DFT results

With DFT (LDA), we obtain for CrTi3Te6 (space group R-3) (remark: doubtful: the run may have ended in a false, metastable or unconverged electronic or spin state) a formation energy from the elements of -0.59 eV/atom.

With DFT (PBEsol), we obtain for RuSr3S6 (space group R-3c) a formation energy from the elements of -1.16 eV/atom.

Calculations on Re7Nb2 (space group P-3m1) with rSCAN (remark: doubtful: it includes the strain energy of another functional's geometry) yield a formation energy from the elements of 0.01 eV/atom.

Calculations on GaAlTi4 (space group Cmmm) with DFT (LDA) yield a formation energy from the elements of -0.32 eV/atom.

Calculations on Au6PdMg (space group I4/mmm) with TPSS yield a formation energy from the elements of -0.25 eV/atom.

With TPSS, we obtain for Sc4AsTe4 (space group C2/m) (remark: doubtful: it includes the strain energy of another functional's geometry) a formation energy from the elements of -1.35 eV/atom.

Calculations on PbCdK2 (space group Cmcm) with DFT (r2SCAN) yield a formation energy from the elements of -0.28 eV/atom.

Calculations on Ni2PtFe3 (space group Pmma) with hybrid DFT (HSE06) (remark: doubtful: it includes the strain energy of another functional's geometry) yield a formation energy from the elements of -0.26 eV/atom.

Calculations on C8H4N2S2 (space group P21/c) with DFT (LDA) (remark: doubtful: it includes the strain energy of another functional's geometry) yield a formation energy from the elements of 0.03 eV/atom.

Calculations on BiGa2Pd8 (space group C2/m) with DFT (r2SCAN) yield a formation energy from the elements of -0.44 eV/atom.

Calculations on tricesium hexafluoroscandate (Cs3ScF6) (space group Fm-3m) with PET-MAD-S 1.6 (machine-learned potential) yield a formation energy from the elements of -3.56 eV/atom.

With hybrid DFT (HSE06), we obtain for InPd2 (space group C2/m) a formation energy from the elements of -0.72 eV/atom. As measured, InPd2 (Pnma) has a formation enthalpy of -181.2 kJ/mol (powder, 320 K, liquid-tin solution calorimetry).